First-principles data

Ge₃TiO₈ (C2/m) was studied in CHGNet 0.3.0 (machine-learned potential), where its cell volume per atom equals 10.0 Å3/atom.

YAlO3 (R-3c) (+1% uniaxial strain along [0001]) was studied in DFT-PBEsol, where its E_strain equals 0.955 meV atom⁻¹ and its uniaxial stress (+ tensile, − compressive) equals 3.303 GPa.

ordered CdSe₀.₇₅Te₀.₂₅ (P3m1) was studied in PBEsol+D3 (remark: doubtful: the gap is so narrow that the bands may be crossed or inverted), where its calculated smallest valence-to-conduction band gap at the same k-point equals 0.084 eV.

Within DFT-PBE, ordered Zr₀.₂₅Ti₀.₇₅O₂ (P4̄m2) is found to have a unit-cell edge length a of 3.861 Å, a unit cell dimension c of 9.993 Å, a crystal density of 4.045 g cm⁻³, a mean nearest-neighbour distance of 1.982 Å, a shortest Ti nearest-neighbour distance of 1.967 Å and a longest Ti–neighbour distance in the first coordination sphere of 2.013 Å.

Within PET-OMAD-S (machine-learned potential), Sn₄Ge₉C₃ (P3m1) is found to have a C44 of 31.68 GPa, a Poisson's ratio (Voigt–Reuss–Hill average) of 0.288, a Vickers hardness H_V from an empirical formula of 5.462 GPa, a polycrystalline longitudinal elastic wave velocity v_l of 4.577 km/s, an isotropic aggregate V_S of 2.496 km/s and an elastic-constant Debye temperature T_D of 301.3 K.

Within MACE-MPA-0 (machine-learned potential), Ga₂Sc₅N₇ (R3̄m) is found to have a cell volume per atom of 10.9 Å3/atom.

Within DFT-PBE, Mo₆SiAs (Pm3̄) is found to have a crystal density of 9.406 g cm⁻³, a mean nearest-neighbour distance of 2.521 Å, a unit-cell edge length a of 4.930 Å and an average Mo-site bond length (14 nearest neighbors) of 2.865 Å.

Within DFT-PBEsol, Pb2FeTaO6 (P4/mmm) (+3.6% shear strain between [110] and [001]) (remark: not the ground state) is found to have a mean nearest-neighbour distance of 2.107 Å, a shortest Fe nearest-neighbour distance of 1.974 Å and a longest Fe–neighbour distance in the first coordination sphere of 2.045 Å.

LuInGa2O6 (P-3m1) was studied in DFT-PBEsol (remark: without LO-TO splitting), where its top zone-centre optical mode equals 681 cm-1.

IrCoV₂Si₈ (R3m) was studied in PET-OMat-S (machine-learned potential), where its compression modulus equals 140 GPa.

Within DFT-PBEsol, Al₂GaInN₄ (I4̄2m) (+6.75% [100]/[001] shear strain) is found to have a calculated bandgap energy of 1.59 eV.

RuBiO₃ (Pm3̄m) was studied in revPBE, where its calculated bandgap energy equals 0.00 eV.

AuHf₂ (I4/mmm) (-1.5% biaxial strain parallel to (001)) was studied in DFT-PBEsol, where its relative change in the (001) interplanar spacing equals 1.971 %.

Within rSCAN, CaF2-type platinum dialuminide is found to have a cell volume per atom of 17.2 Å3/atom. Experimentally, PtAl2 (Fm-3m) has a volume of 17.20 Å³/atom (diffraction).

manganese selenide (R3̄m) (-2% biaxial strain parallel to (112̄0)) was studied in SevenNet-0 (machine-learned potential), where its maximum zone-centre phonon frequency ω_max of the modelled cell equals 195.1 cm-1, its E_strain equals 6.828 meV atom⁻¹ and its mean biaxial stress (tension positive) equals -2.775 GPa.

Within BLYP, NbZr₄HfN₆ (Cm) is found to have an E_f of -1.78 eV atom⁻¹.

Within DFT-PBEsol, GeSiO4 (Cmmm) is found to have a harmonic average of the effective mass of holes over crystal directions of 1.258 m0.

Within PBE+D3(BJ), palladium thiophosphate (P3̄m1) (-1.5% [11̄00] uniaxial strain) is found to have a harmonic average of the effective mass of holes over crystal directions of 1.185 m0, an E_strain of 0.363 meV atom⁻¹ and a uniaxial stress (+ tensile, − compressive) of -0.308 GPa.

Zn₂Mg₂S₂SeTe (P1) was studied in DFT-PBE, where its unit-cell edge length a equals 6.699 Å, its lattice constant b equals 7.143 Å, its unit cell dimension c equals 8.294 Å, its crystal density equals 3.766 g cm⁻³, its mean nearest-neighbour distance equals 2.453 Å and its shortest Zn nearest-neighbour distance equals 2.363 Å.

Within optB88-vdW, tin monosulfide (Imm2) (-1.2% biaxial strain parallel to (010)) is found to have a maximum zone-centre phonon frequency ω_max of the modelled cell of 101.7 cm-1, an E_strain of 3.454 meV atom⁻¹ and a mean biaxial stress (tension positive) of -1.829 GPa.

Within DFT-PBEsol, B1 titanium carbide (+2% uniaxial deformation along [001], cell otherwise fixed) is found to have a mean nearest-neighbour distance of 2.149 Å, a shortest Ti nearest-neighbour distance of 2.149 Å and a longest Ti–neighbour distance in the first coordination sphere of 2.192 Å.

Within DFT-PBEsol, Hf₃SiO₈ (Pmm2) (in the unit cell of Hf₃TiO₈) is found to have an average electron effective mass of 0.49 m0.

Within optB88-vdW, BaMn₂SbBi (P3m1) (in the unit cell of CaMn₂SbBi) is found to have a net spin moment of 0.00 μB/atom.

Within PBE+D3, antifluorite magnesium germanide (Fm3̄m) is found to have a cell volume per atom of 21.2 Å3/atom.